DFT results

[DFT-PBEsol] Sn2GeSi (space group R-3m), -1.2% biaxial strain in the (11-20) plane: density of states within about 0.2 eV of the Fermi level = 0.153 states/eV per atom, mean in-plane stress, positive in tension = -1.138 GPa
[BEEF-vdW] rhombohedral RhRbS2 (space group R3m): energy of formation = -0.76 eV per atom
[PET-MAD-S 1.6 (machine-learned potential)] orthorhombic Al6Ta5 (space group Cmmm): volume = 16.3 Å³ per atom
[vdW-DF2] C10H4Cl2N4Se4 (space group P21/c): calculated band gap = 1.35 eV
[DFT-r2SCAN] AgZn5 (space group P-62m): density of states within about 0.2 eV of the Fermi level = 0.147 states/eV per atom, shear modulus (Hill average) = 55.60 GPa, Young's modulus (Hill average) = 140.8 GPa, elastic constant C11 = 163.5 GPa, elastic constant C13 = 73.93 GPa, elastic constant C33 = 181.5 GPa
[DFT-r2SCAN] monoclinic ordered In0.5Ga1.5Al2NP3 (space group Cm), +1.2% shear strain between [100] and [010]: mean distance to the nearest neighbour = 2.238 Å, shortest distance from Al to its first shell of neighbours = 2.313 Å, longest distance from Al to its first shell of neighbours = 2.372 Å
[DFT-PBEsol] monoclinic Co3FeV2 (space group C2), +3% biaxial strain in the (001) plane: density of states within about 0.2 eV of the Fermi level = 1.224 states/eV per atom, spin polarisation near the Fermi level = -26.13 %, largest spin moment on one atom = 1.974 μB, mean in-plane stress, positive in tension = 11.43 GPa
[DFT-r2SCAN] orthorhombic PtRu7 (space group Fmm2), -2% uniaxial strain along [010]: lattice constant a = 5.460 Å, lattice constant b = 8.427 Å, lattice constant c = 9.464 Å, density = 13.77 g/cm³, mean distance to the nearest neighbour = 2.618 Å, shortest distance from Ru to its first shell of neighbours = 2.613 Å
[DFT-PBEsol] monoclinic Pt5Yb (space group Cm), -1% biaxial strain in the (001) plane: longest distance from Pt to its first shell of neighbours = 3.319 Å, strain normal to the (001) plane = 0.939 %
[optB88-vdW] rhombohedral Zn2SbTi3O8 (space group R-3m): density of states within about 0.4 eV of the Fermi level = 0.369 states/eV per atom
[HSE06+D3] triclinic C12H12N2S2 (space group P-1), at 3 GPa: calculated smallest direct gap = 3.404 eV, hole mass (harmonic mean over directions) = 1.501 m_e
[DFT-PBEsol] monoclinic ordered Mo0.5W0.5Pt2Si3 (space group Pm), -3% biaxial strain in the (001) plane: density of states within about 0.4 eV of the Fermi level = 0.217 states/eV per atom, energy relative to the unstrained cell = 35.64 meV/atom, mean in-plane stress, positive in tension = -13.30 GPa
[DFT-r2SCAN] tetragonal CrZr4C2N3 (space group I4mm) (remark: not the ground state; doubtful): energy of formation = -1.33 eV per atom
[DFT-PBEsol] TiTaAl6 (space group C2/m): volume = 15.6 Å³ per atom
[DFT-HSE06] rhombohedral Ni5Ba6O15 (space group R32): calculated band gap = 2.41 eV
[DFT-PBEsol] tetragonal ordered Ge0.9Sn0.1 (space group I-4): density of states within about 0.2 eV of the Fermi level = 0.018 states/eV per atom
[DFT-r2SCAN] tetragonal Ga2PtSrSi (space group I4mm), at 5 GPa: change in volume = -5.085 %
[DFT-r2SCAN] PdTe2 (space group P-3m1): volume = 25.1 Å³ per atom [expt.: volume = 23.90 Å³/atom (113 K, diffraction)]
[DFT-r2SCAN] tetragonal Al4Ni3Rh (space group P4/mmm): bulk modulus = 185 GPa
[DFT-r2SCAN] tetragonal SnCuMn2S4 (space group I-42m), on the lattice of Mn2AgSnS4: net moment = 0.00 μB per atom
[MACE-MPA-0 (machine-learned potential)] In2BiSe (space group R-3m): volume = 28.5 Å³ per atom
[PET-MAD-S 1.6 (machine-learned potential)] Ga4AlSb5 (space group Cm), -0.75% uniaxial strain along [0001]: volume = 28.9 Å³ per atom
[DFT-PBEsol] cubic FeScSrBaO6 (space group F-43m), on the lattice of BaSrLaFeO6: net moment = 0.30 μB per atom
[HSE06+D3(BJ)] C5H4N2O2 (space group P21/m), at 3 GPa: calculated smallest direct gap = 4.237 eV
[rev-vdW-DF2] cubic GaFe (space group Pm-3m): calculated band gap = 0.00 eV
[MS1] tetragonal PbNiFe2 (space group P4/mmm): volume = 14.2 Å³ per atom
[rev-vdW-DF2] HCl (space group Pnma), at 1.5 GPa: calculated band gap = 5.69 eV
[HSE06+D3(BJ)] orthorhombic C14H9I (space group Pnma): calculated band gap = 3.41 eV
[DFT-PBEsol] monoclinic Cu2HgFrS2 (space group C2/m): bulk modulus = 22 GPa
[WC] chalcopyrite GaAgS2, +1% uniaxial strain along [100]: calculated band gap = 0.97 eV [expt.: unstrained GaAgS2 (I-42d): band gap = 2.76 eV (298 K)]
[DFT-r2SCAN] rhombohedral ordered Mg0.5Hg0.25Zn0.25S (space group R3m), on the lattice of Cd2HgZnS4: calculated band gap = 1.34 eV
[SevenNet-l3i5 (machine-learned potential)] trigonal Al3In3P2As4 (space group P3m1): volume = 25.5 Å³ per atom